ordered Ge<sub>0.25</sub>Si<sub>0.75</sub> [P-4m2, no. 115] | DFT-LDA | volume per atom: 20 Å³ per atom
Hf<sub>2</sub>ZrNb<sub>3</sub>N<sub>6</sub> [P3m1, no. 156], +2% biaxial strain parallel to (0001) | DFT-LDA | volume per atom: 11 Å³ per atom
In<sub>3</sub>Ga<sub>2</sub>AlN<sub>6</sub> [P3m1, no. 156] | DFT (PBEsol) | volume per atom: 13 Å³ per atom
YAl<sub>4</sub>GaN<sub>6</sub> [P3m1, no. 156] | r2SCAN+rVV10 | volume per atom: 12 Å³ per atom
δ-MoN [P6<sub>3</sub>mc, no. 186], +1% uniaxial deformation along [0001] | MACE-MPA-0 (machine-learned potential) (remark: doubtful) | volume per atom: 10 Å³ per atom [lab value: unstrained MoN (P63mc): volume 10.01 Å³/atom (diffraction)]
Na3VO4 [I-42m] | DFT (PBE) | volume per atom: 15 Å³ per atom
LaScTiBiO<sub>6</sub> [Pm, no. 6], 4 GPa | RPBE | volume per atom: 14 Å³ per atom
Zn<sub>6</sub>SeTe<sub>5</sub> [P3m1, no. 156], +2% uniaxial deformation along [1-100] | PET-OMAD-S+D3(BJ) (machine-learned potential) | volume per atom: 26 Å³ per atom
GeSi<sub>5</sub> [Pmma, no. 51] | AM05 | volume per atom: 20 Å³ per atom
AuGaTe<sub>2</sub> [P3m1, no. 156] | PET-MAD-S 1.6 (machine-learned potential) | volume per atom: 31 Å³ per atom
Ga<sub>2</sub>AsBi [P-4m2, no. 115], 2 GPa | optB86b-vdW | volume per atom: 22 Å³ per atom
Ga7P2As5 [R3m] | GFN1-xTB (tight binding) | volume per atom: 24 Å³ per atom
Ba<sub>2</sub>HgB<sub>2</sub>O<sub>6</sub> [R-3m, no. 166], 7.5 GPa | DFT (PBE) | volume per atom: 13 Å³ per atom
GeSi4C5 [I-4m2] | DFT (PBE) | volume per atom: 11 Å³ per atom
CoWP [Pnma, no. 62], +1.2% biaxial strain parallel to (001) | DFT (PBE) | volume per atom: 12 Å³ per atom
PdNiGe<sub>4</sub> [R-3m, no. 166] | WC | volume per atom: 17 Å³ per atom
IrNiSi<sub>2</sub> [Pmm2, no. 25], +2% biaxial strain parallel to (001) | PET-OMAD-S (machine-learned potential) | volume per atom: 13 Å³ per atom
ordered GaP<sub>0.625</sub>As<sub>0.25</sub>Sb<sub>0.125</sub> [R3m, no. 160] | PET-OMAD-S (machine-learned potential) | volume per atom: 22 Å³ per atom
thortveitite-type Sc<sub>2</sub>Si<sub>2</sub>O<sub>7</sub> | PET-OMat-S+D3(BJ) (machine-learned potential) | volume per atom: 12 Å³ per atom [lab value: volume 11.47 Å³/atom (diffraction)]
Ba2PbTi3O9 [P4/mmm] | DFT (PBEsol) | volume per atom: 12 Å³ per atom
W2MoO9 [Cmmm], +2.4% biaxial strain in the (001) plane | DFT (PBEsol) | volume per atom: 16 Å³ per atom
hawleyite (CdS), 8 GPa | DFT (r2SCAN) | volume per atom: 23 Å³ per atom [lab value: CdS (F-43m) at ambient pressure: volume 24.81 Å³/atom (diffraction)]
ordered Sn<sub>0.5</sub>Ge<sub>0.5</sub>O<sub>2</sub> [Pnc2, no. 30] | SevenNet-0 (machine-learned potential) | volume per atom: 11 Å³ per atom
SrLaGaO<sub>4</sub> [I4mm, no. 107], +1.5% biaxial strain parallel to (110) | PET-OMat-S (machine-learned potential) | volume per atom: 14 Å³ per atom
ordered Sn<sub>0.25</sub>Si<sub>0.75</sub>O<sub>2</sub> [Immm, no. 71] | DFT (PBEsol) | volume per atom: 9 Å³ per atom
Ba3O2S [I4/mmm] | DFT (PBEsol) | volume per atom: 25 Å³ per atom
Na<sub>2</sub>CdPbO<sub>4</sub> [I-4m2, no. 119], 3 GPa | DFT (PBEsol) | volume per atom: 13 Å³ per atom
AlB2P3 [P3m1] | PBE+D3(BJ) | volume per atom: 15 Å³ per atom
CdAlGaS4 [P2] | SevenNet-0 (machine-learned potential) | volume per atom: 24 Å³ per atom
ordered Ba<sub>0.5</sub>Sr<sub>0.5</sub>ZrO<sub>3</sub> [P4/mmm, no. 123], -1.5% biaxial strain parallel to (001) | PET-MAD-S 1.6 (machine-learned potential) | volume per atom: 14 Å³ per atom
Al3Ga3P2As4 [Cm] | optB88-vdW | volume per atom: 23 Å³ per atom
NbMoV<sub>2</sub>O<sub>8</sub> [Pmmm, no. 47], +1.6% biaxial strain parallel to (001) | DFT (PBE) | volume per atom: 11 Å³ per atom